Calculated properties

## NdPd2As2 (I4/mmm)
SevenNet-l3i5 (machine-learned potential) results
volume: 19.5 Å3/atom

## Cr₂AlB₂ MAB phase, biaxially strained by -1% in the (100) plane
DFT-PBEsol results
volume: 9.1 Å3/atom

## Al2TaNbO8 (Cm), +0.75% biaxial strain in the (001) plane
WC results
volume: 12.0 Å3/atom

## orthorhombic Ge1 O8 Si1 Sn2 (No. 65), -1.2% [001] uniaxial strain
MACE-MPA-0 (machine-learned potential) results
volume: 10.6 Å3/atom

## monoclinic Se4 Si1 Sn1 (No. 5), biaxially strained by -4.5% in the (010) plane
DFT-PBEsol results
volume: 28.8 Å3/atom

## SnSiO4 (Cc)
DFT-PBE results
volume: 20.0 Å3/atom

## cubic SrTiO₃
DFT-PBE results
volume: 12.2 Å3/atom
experiment: volume = 11.85 Å³/atom (diffraction)

## LiNbO3 (C2/m), -1.6% uniaxial strain along [010]
DFT-PBEsol results
volume: 11.8 Å3/atom
experiment: unstrained LiNbO3 (R3c): volume = 10.62 Å³/atom (293 K, diffraction)

## tetragonal Br1 Cl1 H2 Sr2 (No. 99)
PW91 results
volume: 21.1 Å3/atom

## w-BN (No. 186), +2% [0001] uniaxial strain
PBE+D3(BJ) results
volume: 6.0 Å3/atom
experiment: unstrained BN (F-43m): volume = 5.91 Å³/atom (diffraction)

## HfZrSe4 (I41/a)
SevenNet-0+D3(BJ) (machine-learned potential) results
volume: 23.0 Å3/atom

## orthorhombic Br2 H1 Na1 Zn1 (No. 47), at 10 GPa
MACE-MPA-0 (machine-learned potential) results
volume: 16.8 Å3/atom

## trigonal Al1 Ga1 In1 N3 (No. 156), biaxially strained by -0.75% in the (0001) plane
DFT-PBEsol results
volume: 12.2 Å3/atom

## orthorhombic O4 Ti1 Zr1 (No. 65)
optB88-vdW results
volume: 11.8 Å3/atom

## trigonal Cd2 S1 Se1 (No. 156), biaxially strained by +1.5% in the (0001) plane
SevenNet-l3i5 (machine-learned potential) results
volume: 28.5 Å3/atom

## trigonal Al2 N1 P1 (No. 156), biaxially strained by -1% in the (0001) plane
PBEsol+D3(BJ) results
volume: 14.6 Å3/atom

## TiCrO4 (Pmn21)
MACE-MPA-0 (machine-learned potential) results
volume: 11.3 Å3/atom

## orthorhombic Ir1 Si2 Zr1 (No. 31)
PET-MAD-S 1.6 (machine-learned potential) results
volume: 15.4 Å3/atom

## WCrO6 (P4/mbm)
DFT-PBEsol results
volume: 12.2 Å3/atom

## tetragonal Mo1 O9 W2 (No. 123), at 3 GPa
DFT-PBE results
volume: 13.9 Å3/atom

## orthorhombic Nb1 S4 V1 (No. 65), biaxially strained by +2% in the (001) plane
MACE-MPA-0 (machine-learned potential) results
volume: 19.4 Å3/atom

## cubic Pt1 Si1 (No. 221)
DFT-PBEsol results
volume: 14.1 Å3/atom
experiment: Pt1 Si1 (Pnma): volume = 14.95 Å³/atom (diffraction)

## cubic BaSnO₃, -1.5% [001] uniaxial strain
DFT-PBE results
volume: 14.5 Å3/atom
experiment: unstrained BaSnO3 (Pm-3m): volume = 13.87 Å³/atom (diffraction)

## orthorhombic Hf2 Nb1 Se8 Ti1 (No. 35)
DFT-PBEsol results
volume: 23.8 Å3/atom